When C3S8 (P-1) (at 3 GPa) is calculated with r2SCAN+D3(BJ), the lattice constant a is 4.033 Å, the lattice constant b is 8.898 Å, the lattice constant c is 11.27 Å, the density is 2.485 g/cm³, the mean distance to the nearest neighbour is 1.739 Å and the shortest distance from C to its first shell of neighbours is 1.363 Å. As measured, C3S8 (P-1) has a = 4.42, b = 9.136, c = 11.762 Å (X-ray diffraction, on the paper's own axes).
We ran rev-vdW-DF2 on gold(III) chloride (P2_1/c) and found that its lattice constant a is 6.423 Å, its lattice constant b is 10.96 Å, its lattice constant c is 6.439 Å, its density is 4.858 g/cm³, its mean distance to the nearest neighbour is 2.301 Å and its β of the conventional cell is 113.9 °. In the lab, it shows a = 6.57, b = 11.04, c = 6.44 Å (X-ray cell quoted from Acta Cryst. 11, on the paper's own axes) and a density of 4.7 g/cm³ (monoclinic, 298 K).
We ran HSE06 on Ge4RuP4 (P1) (-0.75% uniaxial strain along [100]) and found that its lattice constant a is 5.026 Å, its lattice constant b is 5.763 Å, its lattice constant c is 6.328 Å, its density is 5.315 g/cm³, its mean distance to the nearest neighbour is 2.333 Å and its shortest distance from P to its first shell of neighbours is 2.292 Å.
When Au1 In1 Pd4 (Cmmm) is calculated with r2SCAN, the lattice constant a is 4.181 Å, the lattice constant b is 11.09 Å, the lattice constant c is 4.157 Å, the density is 12.70 g/cm³ and the mean distance to the nearest neighbour is 2.777 Å.
We ran r2SCAN on C4 Si2 Ti1 W1 (P3m1) (P3m1 atomic arrangement with 20% mixed pairs) and found that its lattice constant a is 3.159 Å, its lattice constant c is 10.82 Å, its density is 5.963 g/cm³ and its mean distance to the nearest neighbour is 1.929 Å.
When Mg3 N4 Pb1 Sr1 (Cm) (uniaxially strained by +1.5% along [001]) is calculated with r2SCAN, the lattice constant a is 12.30 Å, the lattice constant b is 3.491 Å, the lattice constant c is 8.729 Å, the density is 5.295 g/cm³, the mean distance to the nearest neighbour is 2.154 Å and the shortest distance from N to its first shell of neighbours is 2.043 Å.
When Al1 Cd1 Cu2 Y1 (I4mm) (pressure: 5 GPa) is calculated with r2SCAN, the lattice constant a is 4.283 Å, the lattice constant c is 9.692 Å, the density is 6.640 g/cm³, the mean distance to the nearest neighbour is 2.536 Å and the mean distance from the Cd site to its 5 nearest neighbours is 2.532 Å.
When Ag1 Au1 S2 (C2/m) (under biaxial strain of +2.25% in the (010) plane) is calculated with r2SCAN+D3(BJ), the lattice constant a is 7.710 Å, the lattice constant b is 3.484 Å, the lattice constant c is 6.722 Å, the density is 7.399 g/cm³, the mean distance to the nearest neighbour is 2.389 Å and the shortest distance from Au to its first shell of neighbours is 2.370 Å.
When 1:2 ordered perovskite barium nickel niobate is calculated with r2SCAN, the lattice constant a is 5.759 Å, the lattice constant c is 7.075 Å, the density is 6.541 g/cm³, the mean distance to the nearest neighbour is 2.161 Å, the shortest distance from Ba to its first shell of neighbours is 2.871 Å and the longest distance from Ba to its first shell of neighbours is 2.899 Å. As measured, it has a = 5.755, c = 7.065 Å (2 K, neutron powder diffraction) and a density of 6.554 g/cm³ (1:2 ordered hexagonal perovskite, theoretical density from lattice parameters).
When Sb3 Se8 V1 (R-3m) is calculated with r2SCAN+D3(BJ), the lattice constant a is 7.585 Å, the lattice constant c is 18.47 Å, the density is 5.672 g/cm³ and the mean distance to the nearest neighbour is 2.624 Å.
We ran r2SCAN on Co2 Mo3 Ni1 Si3 (P3m1) (uniaxially strained by +2% along [1-100]) and found that its lattice constant a is 3.841 Å, its lattice constant c is 10.15 Å, its density is 7.141 g/cm³, its mean distance to the nearest neighbour is 2.341 Å, its shortest distance from Si to its first shell of neighbours is 2.257 Å and its longest distance from Si to its first shell of neighbours is 2.870 Å.
We ran HSE06 on YTaN2O (Pmc21) (at 10 GPa) and found that its lattice constant a is 3.907 Å, its lattice constant b is 5.583 Å, its lattice constant c is 5.450 Å, its density is 8.768 g/cm³, its mean distance to the nearest neighbour is 2.036 Å and its shortest distance from N to its first shell of neighbours is 1.910 Å.